Simulation summary

Q: What does MACE-MPA-0 (machine-learned potential) give for a neutral Se antisite on the Te site in ordered InTe0.4Se0.2S0.4 (space group C2/m, monoclinic) (30-atom cell, from the pure elements)?
A: The E_form is -0.3 eV.

Task: estimate the HSEsol+SOC result for a (10-11) film of LaZn2As2 (about 10 Å thick (on the ordered crystal's own axes), with Mg for the outermost Zn).
Answer: theoretical VBM–CBM gap 0.0 eV

Q: What does r2SCAN+D3(BJ) give for substitutional As on the Se site (site 1 of 3) in MoSSe (space group P3m1, trigonal) (8.33% As) (remark: doubtful: the moment doesn't fit the electron count, so bands are partly filled on this k-mesh)?
A: The total spin moment ms of the cell is 0.750 μB and the largest local magnetic moment (spin contribution) is 0.129 μB.

Task: estimate the DFT-HSE06 result for the (001) CoIr surface (space group Pnma, orthorhombic) (10.3 Å film).
Answer: mean density of states in a window of roughly ±0.2 eV centred on EF 0.310 states/eV per atom, degree of spin polarisation around EF -24.23 % and largest local magnetic moment (spin contribution) 2.355 μB

Measurements on LaNO2Zr (Pnma) find a band gap of 2.8 eV.
Task: estimate the DFT-HSE06 result for perovskite LaNO2Zr.
Answer: theoretical largest Eg near the Fermi energy 2.846 eV and theoretical HOMO-LUMO gap 2.846 eV

Task: estimate the DFT-PBEsol result for a neutral Ir interstitial in Ti6Ir5 (space group Cmmm) (33-atom cell, Ir-rich).
Answer: E_form -1.6 eV

Q: What does DFT-HSE06 give for a neutral C vacancy (site 1 of 4) in Hf5Ta2C7 (space group C2/m) (42-atom cell, from the pure elements) (remark: doubtful: it includes the strain energy of another functional's geometry)?
A: The E_form is 1.2 eV.

Q: What does MS1 give for a neutral Si vacancy in Ba5InSi2 (space group I4/mcm) (32-atom cell, from the pure elements) (remark: doubtful: it includes the strain energy of another functional's geometry)?
A: The E_form is 1.2 eV.

Task: estimate the DFT-r2SCAN result for Ga2Mg6Pt (space group P-62m, hexagonal).
Answer: atomic volume 19 A^3/atom

Q: What does DFT-r2SCAN give for Ba6RhPd (space group C2/m)?
A: The unit-cell edge length a is 7.800 Å, the lattice parameter b is 13.77 Å and the length of lattice vector c is 7.792 Å.

Task: estimate the BEEF-vdW result for CoNi2Si3 (space group P2_1/m, monoclinic).
Answer: mean density of states in a window of roughly ±0.4 eV centred on EF 0.284 states/eV per atom

Task: estimate the DFT-HSE06 result for ordered Ga0.5Al0.5Sb0.5As0.5 (space group P1, triclinic).
Answer: strong optical absorption onset E_onset at 10 μm⁻¹ 2.271 eV, optical reflectance for 589 nm light 36.02 %, real part of the complex refractive index at 589 nm 3.978, absorption index k at 589 nm 0.298, real part of the complex refractive index at 193 nm 1.174 and absorption index k at 193 nm 2.836

Task: estimate the vdW-DF-cx result for Co2NiPd2Si10 (space group Immm, orthorhombic).
Answer: theoretical VBM–CBM gap 0.0 eV

Task: estimate the vdW-DF-cx result for a neutral Pb vacancy (site 2 of 4) in Pb6SeTe5 (space group Pmmm) (24-atom cell, from the pure elements) (remark: doubtful: it includes the strain energy of another functional's geometry).
Answer: E_form 2.3 eV

Task: estimate the DFT-HSE06 result for Au2CrPd3 (space group P2/m, monoclinic).
Answer: mean density of states in a window of roughly ±0.4 eV centred on EF 0.307 states/eV per atom and largest local magnetic moment (spin contribution) 3.573 μB

Q: What does DFT-HSE06 give for INaO6Pd (space group P312, trigonal)?
A: The unit-cell edge length a is 5.098 Å and the length of lattice vector c is 5.217 Å.

Task: estimate the HSE12s result for the (110) surface of CoNiZnGe (space group F-43m) (4.0 Å film).
Answer: theoretical VBM–CBM gap 0.0 eV

Q: What does DFT (LDA) give for a neutral vacancy on the Si sublattice in CuPSiZr (space group P4/nmm, tetragonal) (32-atom cell, from the pure elements) (remark: doubtful: it includes the strain energy of another functional's geometry)?
A: The E_form is 2.2 eV.

Task: estimate the DFT-r2SCAN result for substitutional Au on the Al site in chalcopyrite AlCuS2 (1 in 8) (remark: doubtful: the moment doesn't fit the electron count, so bands are partly filled on this k-mesh).
Answer: total spin moment ms of the cell 0.593 μB and largest local magnetic moment (spin contribution) 0.050 μB

Q: What does DFT-r2SCAN give for the (100) Au3GaSn surface (space group P2_1/m, monoclinic) (10.9 Å film)?
A: The mean density of states in a window of roughly ±0.2 eV centred on EF is 0.318 states/eV per atom.

Q: What does DFT-PBEsol give for Mo6Nb2Ti (space group P-1, triclinic)?
A: The lowest zone-centre optic mode frequency (negative when imaginary) is 133.6 cm^-1.

Q: What does DFT-PBEsol give for LaMgRhSi2 (space group F222, orthorhombic) (remark: doubtful: it relaxed to a cell whose proportions differ from the given one's by over 8%)?
A: The bulk modulus K is 112 GPa.

Q: What does DFT-PBEsol give for substitutional Rh on the Zr site in O4SiZr (space group I4_1/amd, tetragonal) (1 in 6) (remark: doubtful: the moment doesn't fit the electron count, so bands are partly filled on this k-mesh)?
A: The total spin moment ms of the cell is 3.222 μB and the largest local magnetic moment (spin contribution) is 1.736 μB.

Task: estimate the PBEsol+DMFT result for substitutional W on the Cr site in Cr2MnO8Sr (space group P-3, trigonal) (1 in 6) (remark: not the ground state).
Answer: largest long-lived d-shell local moment in the paramagnetic state 4.667 μB and largest instantaneous d-shell moment m_inst 4.705 μB

Task: estimate the mBEEF result for a neutral Ba interstitial in Ba2SrCaSe4 (space group P2/m) (32-atom cell) (remark: doubtful: the moment doesn't fit the electron count, so bands are partly filled on this k-mesh).
Answer: theoretical largest Eg near the Fermi energy 2.303 eV and theoretical HOMO-LUMO gap 0.000 eV

Task: estimate the DFT (LDA) result for a neutral vacancy on the Ag sublattice (site 4 of 7) in Ag14GaSn (space group Amm2, orthorhombic) (32-atom cell).
Answer: mean density of states in a window of roughly ±0.4 eV centred on EF 0.294 states/eV per atom

Task: estimate the DFT-r2SCAN result for the (001) Co2Cr surface (space group Cmcm, orthorhombic) (9.8 Å film) (remark: doubtful).
Answer: average nearest-neighbor distance 2.411 Å, separation of the film's two opposite outermost atomic planes 8.211 Å and closest atom–atom distance 2.393 Å

Task: estimate the HISS result for MgNiO3 (space group R-3, rhombohedral).
Answer: theoretical minimum direct band gap 3.952 eV

Q: What does HISS give for a neutral O interstitial in CaF12Sb2 (space group C2, monoclinic) (45-atom cell)?
A: The theoretical largest Eg near the Fermi energy is 6.919 eV and the theoretical HOMO-LUMO gap is 6.919 eV.

Task: estimate the DFT-PBEsol result for the (100) Al2CaRh2 surface (space group P4/mbm, tetragonal) (3.7 Å film).
Answer: mean density of states in a window of roughly ±0.2 eV centred on EF 0.723 states/eV per atom

Task: estimate the DFT-PBEsol result for a neutral O interstitial in H6Cu3NiO6Cl2 (space group R-3m) (36-atom cell).
Answer: mean density of states in a window of roughly ±0.4 eV centred on EF 0.294 states/eV per atom, degree of spin polarisation around EF 17.89 %, total spin moment ms of the cell 2.083 μB and largest local magnetic moment (spin contribution) 1.433 μB

Q: What does r2SCAN+SOC give for a neutral vacancy on the Al sublattice (next to 6 Al, 3 Cu, 2 Ni and 3 Pt) in Al3CuNiPt (space group P3m1, trigonal) (36-atom cell)?
A: The mean density of states in a window of roughly ±0.4 eV centred on EF is 0.243 states/eV per atom.